DFT results

V3Re3RuSi [R3m] by DFT (r2SCAN) → bulk modulus B 299 GPa
Eu2Au2Cd [Immm] by DFT (r2SCAN) → bulk modulus B 56 GPa
CaMgGe [Pnma] by DFT (r2SCAN) → bulk modulus B 51 GPa
Ba3Ca2Ti2O9 [R-3m] by DFT (r2SCAN) → bulk modulus B 105 GPa
Tc2RuPd [P63/mmc] by DFT (r2SCAN) → bulk modulus B 286 GPa
LiZrSn [P63/mmc] by DFT (r2SCAN) → bulk modulus B 84 GPa
MoHg2P2S2 [P3m1] by r2SCAN+rVV10 → bulk modulus B 41 GPa
Y4Zn3Sn4 [R3m], no spin by DFT (r2SCAN) → bulk modulus B 68 GPa
alpha-BiB3O6 [C2] by DFT (r2SCAN) → bulk modulus B 52 GPa; vs lab value: bulk modulus = 38 GPa (high-pressure powder XRD)
rhombohedral GaF3 by r2SCAN+rVV10 → bulk modulus B 52 GPa; vs lab value: bulk modulus = 28 GPa (powder, angle-dispersive X-ray diffraction up to 10 GPa)
Y2ScIn3 [P-3m1] by DFT-PBE → bulk modulus B 59 GPa
GdCo2Be2 [I4/mmm] by DFT (r2SCAN) → bulk modulus B 103 GPa
TmPt2Si2 [P4/nmm] by DFT-PBE → bulk modulus B 158 GPa
DyAu6In [Pmm2], no spin by DFT-PBE → bulk modulus B 107 GPa
K2NaAlP2 [Ibam] by DFT (r2SCAN) → bulk modulus B 28 GPa
YB3O6 [P1] by DFT (r2SCAN) → bulk modulus B 145 GPa